First-principles data

At the DFT-r2SCAN level, 2H delafossite silver indium oxide (remark: doubtful) shows a mh* (harmonic average over directions) of 2.101 mₑ.

At the DFT-PBE level, GaAlN2 (gallium aluminum nitride) (space group P3m1, trigonal) (P3m1 order with 33% unlike pairs) shows a formation energy of -0.93 eV atom⁻¹.

At the PBE+D3(BJ) level, Al6AsP2Sb3 (space group Cm, monoclinic) (-1.6% uniaxial strain along [001]) (remark: doubtful: it includes the strain energy of another functional's geometry) shows an E_strained − E_unstrained of -0.584 meV/atom.

As measured, Au (Fm-3m) has a shear modulus of 27 GPa (polycrystal, pure, annealed), a Young's modulus of 82.7 GPa (298 K), a C11 of 186 GPa (fcc, single crystal, 298 K) and a C12 of 157 GPa (fcc). At the PBE+rVV10L level, fcc gold shows an average DOS within approximately ±0.2 eV of the Fermi level of 0.290 states/eV per atom, an average Fermi velocity of 13.29 10⁵ m/s, a VRH shear modulus G of 21.05 GPa, a Hill Young's modulus EH of 60.37 GPa, a single-crystal elastic constant C11 of 167.5 GPa and a single-crystal elastic constant C12 of 143.8 GPa.

According to DFT-PBE, normal spinel Mg2SnO4 (space group Fd-3m) has a lowest zone-center optical phonon frequency (negative if imaginary) of 143.0 1/cm.

At the DFT-PBE level, MnCoAs6P2 (space group P-31c, trigonal) shows a formation energy of -0.07 eV atom⁻¹.

At the PET-MAD-S 1.6 (machine-learned potential) level, GeTaCSn (space group P3m1, trigonal) shows a V/N of 19.6 Å^3/atom.

According to GFN1-xTB (tight binding), GeSi7C8 (space group P3m1, trigonal) (+2.25% shear strain between [1-100] and [0001]) has an E_strained − E_unstrained of 1.999 meV/atom and a τ of 2.491 GPa.

When unstrained CdGa2O4 (Fd-3m) is measured, the band gap is 3.5 eV (powder, diffuse reflectance). According to HSE06@PBE, spinel cadmium gallate (-1% biaxial strain in the (001) plane) has a calculated band gap of 3.29 eV.

According to DFT-PBEsol, Y2ScAlO6 (space group P4/mmm) has a lowest zone-center optical phonon frequency (negative if imaginary) of -291.7 1/cm.

At the DFT-PBE level, a 2D slab of tin diselenide (SnSe2) shows an average two-dimensional elastic modulus E2D of 56.32 N/m.

According to revPBE+D3(BJ), InAlPBi (space group P3m1, trigonal) has an average DOS within approximately ±0.2 eV of the Fermi level of 0.234 states/eV per atom and an average Fermi velocity of 3.356 10⁵ m/s.

At the DFT-PBEsol level, Ba2HfRuO6 (barium hafnium ruthenium oxide) (space group P4/mmm, tetragonal) (+1.6% biaxial strain in the (001) plane, other dimensions held) (remark: not the ground state) shows an average DOS within approximately ±0.2 eV of the Fermi level of 0.411 states/eV per atom, a degree of spin polarisation around EF of -4.20 % and a highest spin magnetic moment among all atomic sites of 1.097 μ_B.

According to MACE-MPA-0 (machine-learned potential), intermetallic TaNiAl2 (space group Fm-3m, cubic) has a V/N of 14.2 Å^3/atom.

At the DFT-PBEsol level, InFeO3 (indium iron oxide) (space group P63/mmc, hexagonal) shows an average DOS within approximately ±0.2 eV of the Fermi level of 0.732 states/eV per atom, a degree of spin polarisation around EF of -79.08 % and a highest spin magnetic moment among all atomic sites of 2.446 μ_B.

Measurements on ZrN (Fm-3m) at ambient pressure find a volume of 11.99 Å³/atom (diffraction). According to SevenNet-0 (machine-learned potential), rock-salt ZrN (space group Fm-3m) (at 10 GPa) has a V/N of 11.9 Å^3/atom.

When unstrained Nb3Sb (β-W, Pm-3n) is measured, the density is 9.126 g/cm³. According to DFT-PBEsol, Nb3Sb (space group Pm-3n) (+0.8% biaxial strain in the (001) plane) has a volumetric mass density of 9.175 g/cm3, a mean NN distance of 2.696 Å, a smallest first-neighbour distance of niobium of 2.603 Å, a longest Nb–neighbour distance in the first coordination sphere of 3.226 Å and a lattice strain perpendicular to the (001) planes of -0.549 %.

At the DFT-PBEsol level, YLuO3 (space group P3m1) (+3% biaxial strain in the (0001) plane, other dimensions held) shows an electron effective mass m* of 0.38 mₑ.

According to DFT-HSE06, MgCdSTe (space group P3m1) has a calculated band gap of 1.55 eV.

At the DFT-PBEsol level, a 2D slab of MgCdCl4 (magnesium cadmium chloride) (+2% uniaxial strain in its plane, at right angles to a shortest lattice vector) shows an EA of 3.64 eV.

According to DFT-PBEsol, SnGeSi3 (space group Cm) has a formation energy of 0.08 eV atom⁻¹.

At the DFT-PBE level, InGaAl2N4 (indium gallium aluminum nitride) (space group Pm, monoclinic) (-1% biaxial strain in the (001) plane) shows a longest In–neighbour distance in the first coordination sphere of 2.163 Å and a lattice strain perpendicular to the (001) planes of 0.671 %.

In the lab, HfN (Fm-3m) shows a shear modulus of 141 GPa (isotropic average), a Young's modulus of 420 GPa (ceramic, 298 K, 5% porosity), a C11 of 679 GPa (295 K, neutron scattering), a C12 of 119 GPa (rock salt), a C44 of 150 GPa (rock salt) and a Poisson's ratio of 0.25 (cubic). At the PET-OMat-S (machine-learned potential) level, rock-salt hafnium nitride shows a VRH shear modulus G of 135.6 GPa, a Hill Young's modulus EH of 345.4 GPa, a single-crystal elastic constant C11 of 522.8 GPa, a single-crystal elastic constant C12 of 120.7 GPa, a single-crystal elastic constant C44 of 103.6 GPa and a ν (Hill average) of 0.274.

According to AM05, CuMnO2 (copper manganese oxide) (space group P-1, triclinic) (at 4.5 GPa) has a net spin moment of 0.00 μB per atom.